* antifluorite Mg<sub>2</sub>Pb: r2SCAN mean density of states in a window of roughly ±0.4 eV centred on E<sub>F</sub> 0.065 states/eV per atom
* WMoO<sub>6</sub> (P4mm), substitutional Ta impurity at the W site (Ta<sub>W</sub>), 1 in 4: PBE (remark: doubtful: it includes the strain energy of another functional's geometry) substitution energy -0.62 eV
* alpha-GeS, atomically thin sheet, 4 layers: vdW-DF-cx electron affinity χ 3.69 eV; vs lab value: GeS (Pnma): electron affinity 4.11 eV (photoemission ionisation energy minus band gap)
* Ca2GaSn (Amm2), (010) surface, 9.1 Å film: PBE vacuum work function 2.99 eV
* CrTiZrN3 (Imm2): PBE unit-cell parameter a 3.076 Å, cell parameter along the b axis 4.398 Å, unit-cell parameter c 9.158 Å, volumetric mass density 6.250 g/cm^3, average distance from each atom to its closest neighbor 2.113 Å, average distance d<sub>avg</sub> from Zr to the 6 nearest atoms 2.221 Å
* (11-20) ScCu<sub>2</sub>GaO<sub>4</sub> surface (P-3m1), 7.7 Å film: HSE06 calculated VBM–CBM gap 2.31 eV
* WMoGeSi<sub>3</sub> (P4mm), substitutional Re impurity at the Mo site (Re<sub>Mo</sub>), 1 in 4: r2SCAN substitution energy 0.56 eV
* (010) In<sub>2</sub>GaAsSb<sub>2</sub> surface (Imm2), 6.6 Å film: LDA vacuum work function 4.83 eV
* LaYI<sub>6</sub> (R3): LDA heat of formation -1.82 eV per atom
* Fe<sub>2</sub>AlO<sub>4</sub> spinel (Fd-3m), substitutional Zn impurity at the Al site (Zn<sub>Al</sub>), 1 in 4: PBEsol mean density of states in a window of roughly ±0.4 eV centred on E<sub>F</sub> 0.517 states/eV per atom, electron spin polarization in an energy window around E<sub>F</sub> -88.98 %, net spin magnetisation per cell 21 μ_B, max. atomic spin moment m<sub>s</sub> 3.720 μ_B
* rhombohedral MoS<sub>2</sub>, atomically thin sheet, 2 layers: rev-vdW-DF2 energy of cleavage 0.43 J/m²
* Mg14SnSb (Amm2), neutral Sn-on-Mg antisite (site 1 of 7), 32-atom cell: PBEsol (remark: doubtful) mean density of states in a window of roughly ±0.4 eV centred on E<sub>F</sub> 0.414 states/eV per atom
* Rb<sub>5</sub>Ca<sub>2</sub>As<sub>3</sub> (I4/mmm): PET-MAD-S 1.6+D3(BJ) (machine-learned potential) elastic stiffness constant C<sub>44</sub> 11.86 GPa, Poisson's ratio (Voigt–Reuss–Hill average) 0.235, polycrystalline longitudinal elastic wave velocity v<sub>l</sub> 3.468 km s⁻¹, transverse elastic wave velocity in the polycrystal 2.041 km s⁻¹, θ<sub>D</sub> from elastic constants 205.3 K
* TaNbC (P3m1), W substituting for Nb, 1 in 9: MACE-MPA-0 (machine-learned potential) substitution energy 0.80 eV
* Na3As-type Na<sub>3</sub>P, substitutional Te impurity at the P site (Te<sub>P</sub>), 1 in 6: PBE calculated largest energy gap near the Fermi level 0.210 eV, calculated electronic gap between occupied and empty levels 0.000 eV
* Si<sub>3</sub>GeSn<sub>2</sub> (P3m1): SevenNet-l3i5 (machine-learned potential) elastic stiffness constant C<sub>44</sub> 25.72 GPa
* (100) ZrCuSi<sub>2</sub> surface (P4/nmm), 7.4 Å film: PBEsol vacuum work function 4.39 eV
* Al<sub>3</sub>As<sub>2</sub>Sb (P3m1), substitutional Sn impurity at the Sb site (Sn<sub>Sb</sub>), 1 in 4: MACE-MPA-0+D3(BJ) (machine-learned potential) substitution energy 0.79 eV
* AgCu2AuSn2 (I4mm), (100) surface, 6.2 Å film: PBE+D3(BJ) mean density of states in a window of roughly ±0.2 eV centred on E<sub>F</sub> 0.322 states/eV per atom
* hexagonal GeSb<sub>2</sub>Te<sub>4</sub> (R-3m): optB88-vdW mean density of states in a window of roughly ±0.4 eV centred on E<sub>F</sub> 0.478 states/eV per atom
* rock-salt LuS (Fm-3m), (110) surface, 11.3 Å film: PBEsol average distance from each atom to its closest neighbor 2.617 Å, z<sub>max</sub> − z<sub>min</sub> of the slab's atomic positions 9.555 Å, shortest interatomic contact 2.554 Å
* (10-10) AuCuSn<sub>2</sub> surface (P-3m1), 7.3 Å film: PET-OMAD-S (machine-learned potential) surface energy γ 0.75 J/m²
* InGaSSe (R3m), atomically thin sheet, 2 layers: PBE+D3 (remark: doubtful) electron affinity χ 5.00 eV
* HfTiO<sub>4</sub> (P2/c): SevenNet-0 (machine-learned potential) volume 13.0 Å³/atom
* 2H-WS2 (P63/mmc), As substituting for S, 1 in 16: LDA (remark: doubtful: it includes the strain energy of another functional's geometry) substitution energy 2.39 eV
* InVSe<sub>4</sub> (Pmn2<sub>1</sub>), atomically thin sheet, 1 layer: PBE+D3(BJ) energy of cleavage 0.52 J/m²
* (11-20) Ga<sub>3</sub>AsSb<sub>2</sub> surface (P3m1), 8.5 Å film: PBE+D3 (remark: doubtful: it includes the strain energy of another functional's geometry) surface energy γ 0.59 J/m²
* 1T-HfSe2 (P-3m1), sheet, 1 layer: LDA ionization potential 5.79 eV
* Zr2HfGeO8 (I-4): mBJ calculated VBM–CBM gap 5.35 eV
* (100) Ta<sub>2</sub>Nb<sub>3</sub>N<sub>5</sub> surface (C2), 20.7 Å film: PBE vacuum work function 3.18 eV
* As<sub>2</sub>Se<sub>3</sub> (C2/m), atomically thin sheet, 2 layers: PBE+D3(BJ) electron affinity χ 4.40 eV
* TiP (P6<sub>3</sub>/mmc), neutral H interstitial (H<sub>i</sub>), 32-atom cell: PBEsol maximum change in position of a host atom 0.166 Å